DFT results

Bi1 Sb2 Sc1 Se6 (space group Cm, No. 8), sheet, number of layers: 1 by r²SCAN+rVV10 (remark: doubtful) => ionisation energy 5.50 eV
V₂MoMn intermetallic (space group Fm3̄m, No. 225), Ti on the vanadium site (Ti(V)), dopant: Ti, 12.5% by HSE12s => density of states within about 0.4 eV of the Fermi energy 0.667 states/eV per atom
silver vanadium telluride (Ag₃VTe₄) (space group P4̄3m, No. 215), Cd on the Ag site (Cd(Ag)), substitution level 1/12 by DFT (r2SCAN) => total spin moment per cell 1 μ_B, maximum atom-resolved spin moment 1.021 μ_B
Ba₂AuZn₃ intermetallic (space group Fmmm, No. 69), neutral Ba monovacancy (V(Ba)) (next to 4 Au and 8 Zn), 36 atoms/cell by DFT-PBEsol => density of states within about 0.4 eV of the Fermi energy 0.659 states/eV per atom
TaRuCo₂ intermetallic (space group I4/mmm, No. 139), neutral Ru monovacancy (V(Ru)), 32 atoms/cell by HISS => density of states within about 0.4 eV of the Fermi energy 0.596 states/eV per atom
WRh2 (space group I41/amd), (001) surface, 22.9 Å film by DFT (LDA) => work function φ 5.26 eV
Bi2 O10 Se3 (space group C2/c, No. 15), Br on the Se site (Br(Se)) (4-fold site), substitution level 1/6 by mBEEF => total spin moment per cell 1 μ_B, maximum atom-resolved spin moment 0.096 μ_B
ScPtCu intermetallic (space group I4mm, No. 107), (100) face, film 5.0 angstroms in thickness by DFT (r2SCAN) => calculated energy gap 0.00 eV
Zr₅Ru₄Ni intermetallic (space group P4/mmm, No. 123), (110) face, film 9.1 angstroms in thickness by hybrid DFT (HSE06) => density of states within about 0.2 eV of the Fermi energy 0.571 states/eV per atom
Fe₄Pd₃Ni intermetallic (space group C2/m, No. 12), (010) face, film 5.4 angstroms in thickness by DFT-PBEsol => surface energy 2.25 J m-2
L12 CrPt3 (space group Pm-3m) by DFT (r2SCAN) => volume 14.8 Å³/atom; vs lab value: volume 14.52 Å³/atom (diffraction)
As1 Cl1 Se1, neutral As-on-Se antisite (As(Se)) in a sheet, 36-atom supercell, elemental reference states by SevenNet-0+D3(BJ) (machine-learned potential) (remark: doubtful: it relaxed to a cell whose proportions differ from the given one's by over 8%) => formation energy E_f 0.35 eV
barium cobalt rhodium germanide (BaCoRhGe₂) (space group I4̄m2, No. 119), (100) face, film 8.1 angstroms in thickness by DFT (LDA) => work function φ 3.74 eV
FeSi-type PtAl, Au on the Pt site (Au(Pt)), substitution level 1/32 by N12 => density of states within about 0.4 eV of the Fermi energy 0.172 states/eV per atom
ordered Cs₁.₅Rb₁.₅Bi (space group P3m1, No. 156), (112̄0) face, film 6.4 angstroms in thickness by DFT-PBEsol => ionisation energy 1.96 eV
nickel trifluoride (NiF₃) (space group R3̄, No. 148), (112̄0) face, film 12.0 angstroms in thickness by hybrid DFT (HSE06) => ionisation energy 10.11 eV
Y₅PdAl₄ intermetallic (space group P4/mmm, No. 123), (110) face, film 7.5 angstroms in thickness by vdW-DF2 (remark: doubtful: it includes the strain energy of another functional's geometry) => surface energy 0.98 J m-2
Cd1 Pb4 S3 Se2 (space group R3m, No. 160) by SevenNet-0 (machine-learned potential) (remark: without LO-TO splitting) => maximum zone-center phonon frequency (no LO-TO splitting) 227 cm^-1
Ag1 O8 Sc1 Te2 (space group Cmmm, No. 65), (100) face, film 10.1 angstroms in thickness by HLE16 => work function φ 8.50 eV
Al5 In1 P4 Sb2 (space group P3m1, No. 156), Sn on the Al site (Sn(Al)) (site 1 of 5), substitution level 1/15 by DFT (r2SCAN) => substitutional energy 1.82 eV
CaMgAl intermetallic (space group P6̄2m, No. 189), In on the Al site (In(Al)) (next to 6 Ca and 3 Mg), substitution level 1/9 by DFT (r2SCAN) (remark: doubtful: the k-mesh, or the interpolation on it, may be too coarse) => a-axis lattice constant 8.081 Å, unit cell dimension c 4.103 Å
HfIn2 (space group Cmmm), (010) surface, 20.2 Å film by r²SCAN+SOC (remark: doubtful: it includes the strain energy of another functional's geometry) => surface energy 1.19 J m-2
Y₂MnPt₃Al₄ intermetallic (space group C222, No. 21), Cd on the Al site (Cd(Al)) (site 2 of 3), substitution level 1/12 by r²SCAN+rVV10 => density of states within about 0.4 eV of the Fermi energy 0.578 states/eV per atom, spin polarization near E_F -3.46 %, total spin moment per cell 9.934 μ_B, maximum atom-resolved spin moment 3.739 μ_B
MgAg₂Cu intermetallic (space group I4̄m2, No. 119), (100) face, film 9.8 angstroms in thickness by r²SCAN+rVV10 => work function φ 4.04 eV
palladium tetrafluoride (PdF₄) (space group Fdd2, No. 43), (100) face, film 6.9 angstroms in thickness by HISS => ionisation energy 11.28 eV
TiCu₄ZnAl₂ intermetallic (space group P4/mmm, No. 123), Ga on the Zn site (Ga(Zn)), substitution level 1/4 by DFT (r2SCAN) => substitutional energy 0.18 eV
W₂RuPt intermetallic (space group I4/mmm, No. 139) by DFT (r2SCAN) => a-axis lattice constant 3.902 Å, unit cell dimension c 7.847 Å, density ρ 18.45 g/cm3, average nearest-neighbour interatomic distance 2.759 Å, minimum nearest-neighbour distance 2.759 Å
Ga2Al3P4Sb (space group Imm2), S substituting for P (site 3 of 4), 1 in 12 by DFT-PBEsol => calculated maximum bandgap in the neighbourhood of the Fermi energy 0.508 eV, calculated energy separation between the highest filled and lowest empty states 0.000 eV
L10 NiFe by r²SCAN+rVV10 => density of states within about 0.4 eV of the Fermi energy 0.608 states/eV per atom, spin polarization near E_F -58.20 %, maximum atom-resolved spin moment 2.946 μ_B, orbital moment m_orb of the most strongly magnetic element 0.044 μ_B; vs lab value: NiFe (alloy, Fm-3m): ordered moment 2.6 μB (for Fe, neutron diffuse scattering)
AuAg₂Sn₄ intermetallic (space group C2/m, No. 12) by MS-PBEl => density of states within about 0.2 eV of the Fermi energy 0.370 states/eV per atom
CoNiSi (space group Pnma), (001) surface, 3.5 Å film by PBEsol+SOC => density of states within about 0.2 eV of the Fermi energy 1.336 states/eV per atom, maximum atom-resolved spin moment 0.701 μ_B, maximum magnitude of the site-projected orbital moment 0.069 μ_B
Hf₆PtBi intermetallic (space group Pm3̄, No. 200), neutral Bi monovacancy (V(Bi)), 32-atom supercell, elemental reference states by DFT (r2SCAN) => formation energy E_f 3.62 eV